Calculated properties

compound, symmetry, system, method, remark, static dielectric constant, experimental value
calcium carbide (CaC2), I4/mmm, -, PBEsol, -, 10.0, -
anti-Ruddlesden–Popper Ca4Bi2O, -, -3% uniaxial strain along [001], PBEsol, doubtful, 23.5, -
rutile-type zinc fluoride, -, +0.8% uniaxial strain along [100], PBEsol, -, 7.8, -
ordered Sn0.5Si0.5O2, Cmmm, +0.5% biaxial strain in the (010) plane, PBEsol, -, 13.1, -
potassium hexafluoronickelate(IV) (K2NiF6), Fm-3m, -, PBE, -, 5.8, -
ordered Mg0.5Zn0.5O, R-3m, -, PBE, -, 18.2, -
calcium oxide (CaO), -, +2% biaxial strain in the (001) plane, PBEsol+D4, -, 17.6, "unstrained CaO (NaCl type, Fm-3m): static permittivity 12"
t-zirconia, -, -, PBEsol, -, 50.0, "static permittivity 26 (tetragonal, ceramic, 298 K, at 100 kHz)"
scheelite-type calcium molybdate, -, -, PBE, -, 12.1, "static permittivity 10.79 (scheelite, tetragonal, ceramic, microwave dielectric measurement)"
BeZnSe2, R3m, -, PBEsol, -, 9.1, -
cubic perovskite rubidium magnesium fluoride, -, -, PBEsol, -, 6.2, -
aluminum antimonide (AlSb), -, -1.6% uniaxial strain along [110], PBEsol, -, 13.1, "unstrained AlSb (zincblende, F-43m): static permittivity 11"
magnesium germanium nitride (MgGeN2), R-3m, -, PBEsol, -, 22.1, -
SnO2, I-42d, -, PBEsol, -, 5.9, "SnO2 (cassiterite, P42/mnm): static permittivity 13 (natural mineral grains)"
K2MgH4, I4/mmm, +3.6% biaxial strain in the (001) plane, r²SCAN, -, 8.6, -
fluorite cadmium fluoride, Fm-3m, -3.6% biaxial strain in the (001) plane, r²SCAN+D4, -, 6.9, "unstrained CdF2 (Fm-3m): static permittivity 8.33 (300 K, at 0.1-10 MHz)"
Mg2SiGeO6, R3, +0.5% biaxial strain in the (0001) plane, LDA, -, 9.8, -
spinel sodium molybdate, -, -1% biaxial strain in the (001) plane, PBEsol, -, 6.3, "unstrained Na2MoO4 (Fd-3m): static permittivity 4.1 (ceramic, microwave, 13.394 GHz)"
zincblende boron nitride, -, -, LDA, -, 6.7, "static permittivity 7.1 (cubic, 300 K, IR reflectivity)"
tetragonal lead titanate, -, -2.4% biaxial strain in the (100) plane, PBE, -, 39.1, "unstrained PbTiO3 (P4mm): static permittivity 200 (ceramic, approximate)"
ordered Ge0.5Si0.5O2, P2, "-1.5% uniaxial strain along [001], other dimensions held", r²SCAN, -, 5.2, -
WS2, P63/mmc, "+3% uniaxial strain along [11-20], other dimensions held", PBE+D3(BJ), -, 11.8, -
A-type yttrium oxide, -, "+3% biaxial strain in the (11-20) plane, other dimensions held", PBEsol, -, 27.0, "unstrained Y2O3 (cubic, Ia-3): static permittivity 15"
InAl5Sb6, P3m1, -, PBEsol, doubtful, 14.6, -
hexagonal GaInO3, P6_3/mmc, -, PBEsol, -, 12.6, -
La2PbSnO6, R-3, -, PBEsol, -, 26.2, -
MgCdGa4O8, F-43m, -, PBEsol, -, 10.8, -
HfSnO4, P2_1/m, -, PBE, -, 19.6, -
ordered Al0.5Ga0.5As, P-4m2, +1.6% biaxial strain in the (001) plane, PBEsol, doubtful, 14.2, -
AlBN2, P3m1, at 2 GPa, PBEsol, -, 10.2, -
Au3AsS3, R3c, -, PBEsol, -, 13.6, -
LiI, Fm-3m, -, PBE, -, 20.9, static permittivity 16.85